{"compound": "Hf2TiC3(10-10) surface", "space_group": "P-3m1", "system": "8.4 Å film", "method": "r2SCAN", "WF [eV]": 3.66}
{"compound": "calcite-type NaNO3", "system": "mercury substitutional on sodium, 1 in 8", "method": "HSE06@PBE", "remark": "doubtful", "theoretical largest energy gap near the Fermi level [eV]": 2.312}
{"compound": "RbBSe3(0 1 0) surface", "space_group": "P2_1/c", "system": "12.3 Å film", "method": "MS2", "ionization potential (IP) [eV]": 4.00}
{"compound": "NdB4C2", "space_group": "P4/mmm", "method": "LDA", "magnetization M [μB/atom]": 0.49}
{"compound": "ordered Hf0.5Ti0.5Si2(0 1 0) surface", "space_group": "Amm2", "system": "7.2 Å film", "method": "r2SCAN", "WF [eV]": 4.57}
{"compound": "CuCrO2", "space_group": "C2/m", "measured": "CuCrO2 (R-3m): ordered moment = 2.8 μB (single crystal, for Cr, 5 K, neutron diffraction)", "method": "PBEsol", "maximum atom-resolved spin moment [μ_B]": 2.661}
{"compound": "ordered Mg0.25Cd0.25Zn0.5O(0 1 0) surface", "space_group": "Amm2", "system": "3.9 Å film", "method": "WC", "WF [eV]": 5.63}
{"compound": "Li4SrN2", "space_group": "I41/amd", "method": "MACE-MPA-0+D3(BJ) (machine-learned potential)", "bulk modulus B0 [GPa]": 61}
{"compound": "Nb3CN2", "space_group": "Immm", "method": "PET-OMat-S (machine-learned potential)", "remark": "without LO-TO splitting", "maximum zone-center phonon frequency (no LO-TO splitting) [cm-1]": 705}
{"compound": "rock-salt ZrN(0 0 1) surface", "space_group": "Fm-3m", "system": "4.6 Å film", "measured": "ZrN (Fm-3m): work function = 3.9 eV", "method": "PBE", "WF [eV]": 2.42}
{"compound": "ordered Ge0.375Si0.625", "space_group": "Cm", "method": "PBEsol", "unit-cell parameter a [angstrom]": 12.93, "unit-cell parameter b [angstrom]": 3.900, "c-axis length [angstrom]": 6.749, "theoretical density [g/cm³]": 3.551, "mean nearest-neighbor separation [angstrom]": 2.367, "conventional-cell β [°]": 100.0}
{"compound": "Sn2WCrS8", "space_group": "Pmm2", "method": "optB88-vdW", "D(E) averaged from about 0.4 eV below to about 0.4 eV above EF [states/eV per atom]": 0.404}
{"compound": "KNaGe7", "space_group": "P3m1", "method": "PBE", "unit-cell parameter a [angstrom]": 6.304, "c-axis length [angstrom]": 5.878, "theoretical density [g/cm³]": 4.683, "mean nearest-neighbor separation [angstrom]": 2.809, "minimum interatomic distance [angstrom]": 2.646}
{"compound": "PtSeTe", "space_group": "P3m1", "system": "two-dimensional structure, 3 layers", "method": "PBE", "D(E) averaged from about 0.2 eV below to about 0.2 eV above EF [states/eV per atom]": 0.271}
{"compound": "CoAu(1 1 0) surface", "space_group": "P4/mmm", "system": "9.8 Å film", "method": "PBE", "D(E) averaged from about 0.2 eV below to about 0.2 eV above EF [states/eV per atom]": 1.353, "electron spin polarization in an energy window around EF [%]": -77.59, "maximum atom-resolved spin moment [μ_B]": 1.922}
{"compound": "SrMg2N2(11-20) surface", "space_group": "P-3m1", "system": "3.6 Å film", "method": "HSE06", "ionization potential (IP) [eV]": 3.61}
{"compound": "ordered Ge0.5Si2.5N4", "space_group": "Pm", "method": "PBE", "volume [Å^3/atom]": 11.0}
{"compound": "L12 TaCo3", "space_group": "Pm-3m", "system": "neutral Co vacancy, 32-atom cell", "method": "PBEsol", "D(E) averaged from about 0.4 eV below to about 0.4 eV above EF [states/eV per atom]": 1.099}
{"compound": "ordered Sn0.2Si0.8C", "space_group": "P3m1", "system": "phosphorus substitutional on carbon (site 3 of 5), 1 in 20", "method": "LDA", "unit-cell parameter a [angstrom]": 3.193, "c-axis length [angstrom]": 13.09, "avg. dopant–NN distance (4 neighbors) [angstrom]": 2.181, "per-atom volume change ΔV/V0 [%]": 2.772}
{"compound": "Al3PAs2", "space_group": "P3m1", "system": "neutral phosphorus-site vacancy, under +1.2% of biaxial strain in the (0001) plane ({111} on the underlying cubic axes), 24-atom cell, from the pure elements", "method": "LAK", "remark": "doubtful: it includes the strain energy of another functional's geometry", "E_form [eV]": 4.61}
{"compound": "Fe2As", "space_group": "P-62m", "method": "r2SCAN", "magnetization M [μB/atom]": 1.48}
{"compound": "body-centered tetragonal In(1 0 1) surface", "system": "10.8 Å film", "method": "PBEsol", "remark": "doubtful", "D(E) averaged from about 0.2 eV below to about 0.2 eV above EF [states/eV per atom]": 0.374}
{"compound": "Cs2KTeH", "space_group": "P4/mmm", "method": "PBEsol", "volume [Å^3/atom]": 36.1}
{"compound": "α-Sr2VO4(0 0 1) surface", "space_group": "I4/mmm", "system": "12.8 Å film", "method": "MACE-MPA-0 (machine-learned potential)", "specific surface energy [J m⁻²]": 0.57}